Computed values

With DFT (r2SCAN), we obtain for Ni3Si7P10 [C2] a largest atomic moment of 0.43 μB, a magnetisation of 0.00 T, a size of the spin polarisation at Fermi level of 0.0 % and a lead of parallel spins over the best other order of -13 meV per magnetic atom.

With r²SCAN+U, we obtain for 2H delafossite CuFeO<sub>2</sub> a largest atomic moment of 4.00 μB and a magnetisation of 0.00 T. As measured, CuFeO2 (delafossite, rhombohedral, R-3m) has a saturation moment per atom of 1.25 μB (powder, in a saturating field, 8 K, pulsed-field magnetization). As measured, CuFeO2 (R-3m) has an ordered moment of 4.4 μB (for Fe, by neutron diffraction).

With DFT (r2SCAN), we obtain for TiCrH<sub>3</sub> [R3m] a largest atomic moment of 2.58 μB, a magnetisation of 0.00 T, a size of the spin polarisation at Fermi level of 0.0 % and a lead of parallel spins over the best other order of -230.8 meV per magnetic atom.

Calculations on Zr<sub>2</sub>TiZn<sub>3</sub> [R-3m] with DFT (r2SCAN) yield a largest atomic moment of 0.78 μB, a magnetisation of 0.24 T, a size of the spin polarisation at Fermi level of 30 % and a lead of parallel spins over the best other order of 14 meV per magnetic atom.

With r²SCAN+U, we obtain for Y<sub>2</sub>NiCoO<sub>6</sub> [R-3] a largest atomic moment of 1.55 μB, a magnetisation of 0.33 T and a lead of parallel spins over the best other order of 39 meV per magnetic atom.

With DFT (r2SCAN), we obtain for U<sub>4</sub>PdGa<sub>12</sub> [Im-3m] a largest atomic moment of 2.32 μB, a magnetisation of 0.00 T, a size of the spin polarisation at Fermi level of 0.0 % and a lead of parallel spins over the best other order of -58 meV per magnetic atom.

Calculations on LiMnF<sub>4</sub> [P2<sub>1</sub>/c] with r²SCAN+U (remark: the magnetic order is undecided) yield a largest atomic moment of 3.28 μB, a magnetisation of 0.71 T and a lead of parallel spins over the best other order of 0.2 meV per magnetic atom.

With DFT (r2SCAN), we obtain for Ca<sub>3</sub>HgGe [P4/nmm] a largest atomic moment of 0.03 μB, a magnetisation of 0.02 T and a size of the spin polarisation at Fermi level of 23 %.

Calculations on EuHfZr2N4 [R3m] with DFT (r2SCAN) yield a largest atomic moment of 6.55 μB, a magnetisation of 0.00 T, a size of the spin polarisation at Fermi level of 0.0 % and a lead of parallel spins over the best other order of -10 meV per magnetic atom.

With r²SCAN+U, we obtain for Li<sub>2</sub>CaMnF<sub>6</sub> [R3] (remark: the magnetic order is undecided) a largest atomic moment of 4.25 μB, a magnetisation of 0.51 T and a lead of parallel spins over the best other order of -0.3 meV per magnetic atom.

Calculations on cubic perovskite NaMoO<sub>3</sub> with DFT (r2SCAN) (remark: the magnetic order is undecided) yield a largest atomic moment of 0.09 μB, a magnetisation of 0.03 T, a size of the spin polarisation at Fermi level of 5 % and a lead of parallel spins over the best other order of 1 meV per magnetic atom.

Calculations on η-Mn<sub>3</sub>N<sub>2</sub> with DFT (r2SCAN) yield a largest atomic moment of 3.39 μB, a magnetisation of 0.00 T, a size of the spin polarisation at Fermi level of 0.0 % and a lead of parallel spins over the best other order of -263 meV per magnetic atom. Experimentally, it has an ordered moment of 3.4 μB (for Mn, 11 K, neutron powder diffraction).

With DFT (r2SCAN), we obtain for ReSi<sub>7</sub> [P-43m] a largest atomic moment of 0.56 μB, a magnetisation of 0.07 T, a size of the spin polarisation at Fermi level of 84 % and a lead of parallel spins over the best other order of 12 meV per magnetic atom.

Calculations on double perovskite La2FeCrO6 [R-3] with r²SCAN+U yield a largest atomic moment of 3.97 μB, a magnetisation of 0.19 T and a lead of parallel spins over the best other order of -22 meV per magnetic atom.

With DFT (r2SCAN), we obtain for Hf<sub>4</sub>CuGe [I422] a largest atomic moment of 0.06 μB, a magnetisation of 0.06 T, a size of the spin polarisation at Fermi level of 5 % and a lead of parallel spins over the best other order of 1 meV per magnetic atom.

With DFT (r2SCAN), we obtain for Ce<sub>2</sub>Rh<sub>3</sub>Ga [R-3m] (remark: the magnetic order is undecided) a largest atomic moment of 0.66 μB, a magnetisation of 0.15 T, a size of the spin polarisation at Fermi level of 40 % and a lead of parallel spins over the best other order of 1 meV per magnetic atom.